compound; space group; case; measured; method; remark; result
orthorhombic TaWO4; No. 65; -; -; r2SCAN+rVV10; -; N(E) within ~0.2 eV of EF 0.406 states/eV per atom
cubic Ni; No. 225; pressure: 12 GPa; "Ni (Fm-3m): product of resistivity and mean free path 18.3 10⁻¹⁶ Ω m² (film, 295 K, by Fuchs' model, Fuchs-Sondheimer fit of resistivity against thickness); Ni (Fm-3m) at ambient pressure: ordered moment 0.6 μB (for Ni, reduced to saturation at 0 K), plasma energy 4.9 eV"; DFT-LDA; -; "N(E) within ~0.2 eV of EF 1.609 states/eV per atom; Fermi velocity averaged over the Fermi surface 2.919 10⁵ m/s; spin polarisation in the vicinity of the Fermi level -77.67 %; maximum atom-resolved spin moment 0.620 Bohr magnetons; intraband plasma frequency ωp (isotropic average) 7.421 eV; ρ × λ (directional average) 3.716 10⁻¹⁶ Ω m²"
dhcp Al; -; input structure in space group P63/mmc; Al (Fm-3m): shear modulus 27 GPa (291 K), Young's modulus 70 GPa (bulk); r2SCAN meta-GGA; -; "N(E) within ~0.2 eV of EF 0.363 states/eV per atom; arithmetic mean of the Voigt and Reuss shear moduli 39.30 GPa; modulus of elasticity (Hill average) 103.2 GPa; ΔE vs. FCC 19.68 meV/atom"
tetragonal Pt2ZnAg; No. 123; -1% biaxial strain parallel to (001); -; rSCAN; doubtful; "N(E) within ~0.2 eV of EF 0.439 states/eV per atom; Fermi velocity averaged over the Fermi surface 6.069 10⁵ m/s"
cubic ZrTi; No. 221; pressure: 10 GPa; -; DFT-LDA; -; "N(E) within ~0.2 eV of EF 1.805 states/eV per atom; Fermi velocity averaged over the Fermi surface 3.544 10⁵ m/s"
cubic LiAg2Cd; No. 225; -; -; GGA-PBE; -; "N(E) within ~0.2 eV of EF 0.320 states/eV per atom; Fermi velocity averaged over the Fermi surface 11.33 10⁵ m/s"
orthorhombic PtIrGeSi; No. 31; -; -; DFT-LDA; -; N(E) within ~0.2 eV of EF 0.150 states/eV per atom
Heusler LiAg2In; No. 225; -; -; RPBE; -; "N(E) within ~0.2 eV of EF 0.280 states/eV per atom; Fermi velocity averaged over the Fermi surface 12.42 10⁵ m/s"
NiAs-type CrTe; -; -; ordered moment 2.45 μB (NiAs type, for Cr); GGA-PBE; -; "N(E) within ~0.2 eV of EF 0.520 states/eV per atom; spin polarisation in the vicinity of the Fermi level 48.19 %; maximum atom-resolved spin moment 3.651 Bohr magnetons"
orthorhombic CaMgMn2Bi4; No. 25; pressure: 6 GPa; -; r2SCAN meta-GGA; -; "N(E) within ~0.2 eV of EF 0.336 states/eV per atom; maximum atom-resolved spin moment 3.996 Bohr magnetons"
tetragonal Ti2MnFe; No. 123; +1.5% biaxial strain parallel to (001); -; r2SCAN meta-GGA; doubtful; "N(E) within ~0.2 eV of EF 0.699 states/eV per atom; Fermi velocity averaged over the Fermi surface 3.611 10⁵ m/s; spin polarisation in the vicinity of the Fermi level -55.62 %; maximum atom-resolved spin moment 1.641 Bohr magnetons"
orthorhombic TiTa; No. 65; -; -; PW91; -; "N(E) within ~0.2 eV of EF 1.823 states/eV per atom; Fermi velocity averaged over the Fermi surface 3.472 10⁵ m/s"
rock-salt GaP; Fm-3m; -; -; GGA-PBE; -; "N(E) within ~0.2 eV of EF 0.557 states/eV per atom; Fermi velocity averaged over the Fermi surface 7.996 10⁵ m/s; energy relative to zinc blende 410.4 meV/atom"
tetragonal KAsTe2; No. 127; -; -; WC; -; N(E) within ~0.2 eV of EF 0.698 states/eV per atom
monoclinic Ni3Cu4; No. 12; ε = +1.5% along [010], all other strain components zero; -; GGA-PBE; doubtful; "N(E) within ~0.2 eV of EF 0.836 states/eV per atom; spin polarisation in the vicinity of the Fermi level -25.50 %"
cubic IrCo3; No. 221; using the TiCo3 cell parameters; -; GGA-PBE; -; "N(E) within ~0.2 eV of EF 1.542 states/eV per atom; Fermi velocity averaged over the Fermi surface 2.715 10⁵ m/s; spin polarisation in the vicinity of the Fermi level -25.08 %; maximum atom-resolved spin moment 1.496 Bohr magnetons"
CsCl-type InSb; -; -; -; GGA-PBEsol; -; N(E) within ~0.2 eV of EF 0.584 states/eV per atom
monoclinic NbPtS4; No. 10; pressure: 1 GPa; -; r2SCAN+rVV10; -; N(E) within ~0.2 eV of EF 0.599 states/eV per atom
rhombohedral TiCr3Se6; No. 146; -; -; DFT-LDA; doubtful: the average over energy may be far from the value at the Fermi level itself, and can even change the other way; "N(E) within ~0.2 eV of EF 0.480 states/eV per atom; spin polarisation in the vicinity of the Fermi level -51.52 %"
Ni2GaBi; Pmc21; +1.2% uniaxial strain along [001]; -; GGA-PBEsol; -; "N(E) within ~0.2 eV of EF 0.352 states/eV per atom; strain energy per atom 0.302 meV/atom; longitudinal stress in uniaxial tension (+) or compression (−) 0.457 GPa"
orthorhombic VOSe; No. 31; -; -; r2SCAN+rVV10; -; "N(E) within ~0.2 eV of EF 0.503 states/eV per atom; spin polarisation in the vicinity of the Fermi level 63.39 %; maximum atom-resolved spin moment 1.555 Bohr magnetons"
orthorhombic TiNb2TaSi4; No. 25; -; -; GGA-PBEsol; -; N(E) within ~0.2 eV of EF 0.463 states/eV per atom
AgIn; P-6m2; +2.25% uniaxial strain along [11-20]; -; GGA-PBE; -; "N(E) within ~0.2 eV of EF 0.316 states/eV per atom; Fermi velocity averaged over the Fermi surface 10.95 10⁵ m/s; strain energy per atom 1.320 meV/atom; longitudinal stress in uniaxial tension (+) or compression (−) 0.481 GPa"
Sc6CdB2Sb; P4/mmm; +3.6% uniaxial strain along [001], other dimensions held; -; GGA-PBE; -; N(E) within ~0.2 eV of EF 0.665 states/eV per atom
Sn3Ge3Si2; P3m1; -; -; r2SCAN+rVV10+SOC; doubtful; N(E) within ~0.2 eV of EF 0.025 states/eV per atom
ZrN; P63/mmc; +1% uniaxial strain along [0001], other dimensions held; -; LDA+SOC; -; "N(E) within ~0.2 eV of EF 0.402 states/eV per atom; Fermi velocity averaged over the Fermi surface 4.494 10⁵ m/s"
monoclinic W3Ag; No. 10; -; -; rev-vdW-DF2; -; N(E) within ~0.2 eV of EF 0.641 states/eV per atom
rhombohedral NbTe2; No. 160; -; -; rVV10; -; "N(E) within ~0.2 eV of EF 1.007 states/eV per atom; Fermi velocity averaged over the Fermi surface 2.361 10⁵ m/s"
tetragonal Nb2RuCu; No. 123; -; -; GGA-PBEsol; -; "N(E) within ~0.2 eV of EF 0.807 states/eV per atom; Fermi velocity averaged over the Fermi surface 3.233 10⁵ m/s"
tetragonal CuO; No. 131; pressure: 4 GPa; -; RPBE; -; "N(E) within ~0.2 eV of EF 0.570 states/eV per atom; Fermi velocity averaged over the Fermi surface 2.895 10⁵ m/s"
monoclinic SnMoS4; No. 10; -; -; rev-vdW-DF2; -; N(E) within ~0.2 eV of EF 0.392 states/eV per atom
trigonal Ge5C; No. 156; -; -; DFT-LDA; -; N(E) within ~0.2 eV of EF 0.076 states/eV per atom